Computed values

Task: estimate the r2SCAN meta-GGA result for inverse perovskite InSc3N.
Answer: bulk modulus K 113 GPa

Task: estimate the PET-OMAD-S (machine-learned potential) result for V2BiAgO7 (C2).
Answer: bulk modulus K 55 GPa

Task: estimate the PET-OMat-S (machine-learned potential) result for Ni3PtSi8 (Cmmm).
Answer: bulk modulus K 141 GPa

Task: estimate the r2SCAN meta-GGA result for α-Cr.
Answer: bulk modulus K 285 GPa
As measured, it has a bulk modulus of 162 GPa (bcc, 298 K, from elastic constants).

Task: estimate the PET-OMat-S (machine-learned potential) result for ordered PbS0.5Se0.5 (C2/m).
Answer: bulk modulus K 49 GPa

Q: What does GGA-PBEsol give for Hg3S2Se (P3m1)?
A: The bulk modulus K is 57 GPa.

Task: estimate the MACE-MPA-0 (machine-learned potential) result for Ba2GeMoO6 (P4/mmm).
Answer: bulk modulus K 135 GPa

Q: What does PET-MAD-S 1.6 (machine-learned potential) give for FeB-type TiSi (Pnma)?
A: The bulk modulus K is 137 GPa.

Task: estimate the PET-OMAD-S (machine-learned potential) result for ScBN2 (P4/mmm).
Answer: bulk modulus K 233 GPa

Q: What does GGA-PBEsol give for B2 FeCo?
A: The bulk modulus K is 215 GPa.
In experiments on it, the bulk modulus is 188 GPa (300 K).

Q: What does GGA-PBE give for AlGaInAs3 (P3m1)?
A: The bulk modulus K is 55 GPa.

Q: What does MACE-MPA-0 (machine-learned potential) give for AlGa2BAs4 (Cm)?
A: The bulk modulus K is 73 GPa.